{"formula": "zinc-blende CuCl", "expt.": "electronic permittivity 3.7", "xc": "HSEsol", "optical dielectric constant": 3.87}
{"formula": "monoclinic K₂SiO₃", "sg": "P2₁/c", "expt.": "K2SiO3 (phase not stated): formation enthalpy -1545.1 kJ/mol (298 K)", "xc": "rev-vdW-DF2", "heat of formation [eV per atom]": -2.45}
{"formula": "YbAgGe", "sg": "P-62m", "xc": "HSEsol", "net magnetic moment μ [μB/atom]": 0.00}
{"formula": "monoclinic K₃YF₆", "xc": "r2SCAN+D4", "remark": "the highest of several in any direction", "ωLO(Γ) [cm^-1]": 473}
{"formula": "orthorhombic Ni₃B", "sg": "Pnma", "expt.": "formation enthalpy -88.9 kJ/mol (orthorhombic, 298 K)", "xc": "AM05", "heat of formation [eV per atom]": -0.31}
{"formula": "MgCr2O4", "sg": "Fd-3m", "expt.": "volume 10.33 Å³/atom (diffraction)", "xc": "GGA-PBE", "V/N [Å3/atom]": 10.6}
{"formula": "calcite-type NiCO₃", "expt.": "a = 4.598, c = 14.723 Å (calcite type, 299 K, X-ray diffraction)", "xc": "rVV10", "lattice parameter a [Å]": 4.650, "unit-cell parameter c [Å]": 14.768}
{"formula": "B19 MoPt", "xc": "PET-MAD (a learned potential that was trained on r2SCAN), at its own relaxed structure and not DFT's", "V/N [Å3/atom]": 15.1}
{"formula": "YAuGe", "sg": "P63mc", "xc": "RPBE", "heat of formation [eV per atom]": -0.82}
{"formula": "cubic GdPt₂", "sg": "Fd-3m", "expt.": "net moment 2.33 μB/atom (roughly, by magnetic measurements)", "xc": "r²SCAN", "net magnetic moment μ [μB/atom]": 2.38}
{"formula": "tetragonal Ba₃Zr₂S₇", "sg": "P4₂/mnm", "case": "geometry: r2SCAN-rVV10", "expt.": "band gap 1.28 eV (single crystal, 295 K, photoluminescence peak)", "xc": "HSE06", "calculated energy gap [eV]": 1.59}
{"formula": "NaVSi2O6", "sg": "C2/c", "xc": "HSEsol", "calculated lowest direct bandgap [eV]": 3.20}
{"formula": "Ba3Ta2Se9", "sg": "P21/c", "expt.": "volume 28.37 Å³/atom (273 K, diffraction)", "xc": "PBE0", "V/N [Å3/atom]": 29.3}
{"formula": "orthorhombic OsSb₂", "sg": "Pnnm", "expt.": "volume 21.26 Å³/atom (diffraction)", "xc": "r2SCAN-L", "V/N [Å3/atom]": 22.0}
{"formula": "rhombohedral AgAsSe₂", "sg": "R-3m", "expt.": "AgAsSe2 (rocksalt (B1), Fm-3m): band gap 0.9 eV", "xc": "optB86b-vdW", "calculated energy gap [eV]": 0.00}
{"formula": "gamma-tungsten oxide (W₁₈O₄₉)", "expt.": "a = 18.334, b = 3.786, c = 14.044 Å (diffraction structure determination, on the paper's own axes)", "xc": "r²SCAN", "lattice constant b [Å]": 3.786, "unit-cell parameter c [Å]": 17.723, "β angle [degrees]": 110.64}
{"formula": "hcp Y", "sg": "P63/mmc", "xc": "r2SCANh", "net magnetic moment μ [μB/atom]": 0.75}
{"formula": "wolframite-type InTaO₄", "case": "r2SCAN-optimized structure", "xc": "HLE17", "calculated lowest direct bandgap [eV]": 4.11}
{"formula": "rhombohedral CsGeCl₃", "xc": "revPBE", "remark": "it relaxed far from the starting structure", "V/N [Å3/atom]": 43.1}
{"formula": "Rb2CuCl4", "sg": "Cmce", "xc": "PBE0", "heat of formation [eV per atom]": -1.53}
{"formula": "orthorhombic CoB", "sg": "Pnma", "xc": "vdW-DF-cx", "net magnetic moment μ [μB/atom]": 0.00}
{"formula": "cubic ScF₃", "expt.": "volume 16.15 Å³/atom (300 K, diffraction)", "xc": "AM05", "V/N [Å3/atom]": 16.4}
{"formula": "orthorhombic Sb₂Se₃", "expt.": "smallest direct gap 1.17 eV (orthorhombic, 298 K)", "xc": "B3LYP", "calculated lowest direct bandgap [eV]": 2.00}
{"formula": "fluorite-type SrCl₂", "expt.": "shear modulus 14.41 GPa (fluorite, 298 K, Hill average of single-crystal constants, Brillouin scattering elastic constants), Poisson's ratio 0.313 (fluorite, 300 K, Hill average of single-crystal constants, pulse ultrasonic elastic constants), C11 70.2 GPa (195 K, ultrasonic pulse echo), C12 16.4 GPa", "xc": "r2SCANh", "isotropic modulus of rigidity [GPa]": 15.1, "E_iso [GPa]": 40.0, "orientation-averaged Poisson's ratio": 0.322, "C11 [GPa]": 74.0, "C12 [GPa]": 19.2, "C13 [GPa]": 19.2}
{"formula": "B1 YbAs", "expt.": "a = 5.698 Å (diffraction)", "xc": "PBE+D3", "lattice parameter a [Å]": 5.713}
{"formula": "monoclinic B₄C", "sg": "Cm", "xc": "optB86b-vdW", "lattice parameter a [Å]": 8.776, "lattice constant b [Å]": 5.606, "unit-cell parameter c [Å]": 5.053, "β angle [degrees]": 118.78}
{"formula": "zinc-blende InSb", "expt.": "bulk modulus 47 GPa (zincblende)", "xc": "vdW-DF3-opt2", "bulk elastic modulus [GPa]": 40}
{"formula": "eitelite Na₂Mg(CO₃)₂", "expt.": "a = 4.96, c = 16.53 Å", "xc": "HSEsol", "lattice parameter a [Å]": 4.900, "unit-cell parameter c [Å]": 16.200}
{"formula": "orthorhombic LaScO3", "sg": "Pnma", "expt.": "band gap 6.0 eV (onset of optical conductivity)", "xc": "PBE0", "calculated energy gap [eV]": 6.63}
{"formula": "cubic BaSnO₃", "expt.": "electronic permittivity 3.3 (cubic perovskite, single crystal)", "xc": "r²SCAN", "optical dielectric constant": 4.35}
{"formula": "orthorhombic BaMnF₄", "sg": "Cmc2₁", "expt.": "volume 15.93 Å³/atom (255 K, diffraction)", "xc": "r2SCAN0", "V/N [Å3/atom]": 15.7}
{"formula": "zabuyelite (Li₂CO₃)", "expt.": "optical gap 7.5 eV (roughly, between 7.1 and 7.6 eV by the onset's assumed shape, at 295 K, by reflection electron energy loss spectroscopy)", "xc": "HSE06+D3", "calculated lowest direct bandgap [eV]": 7.39}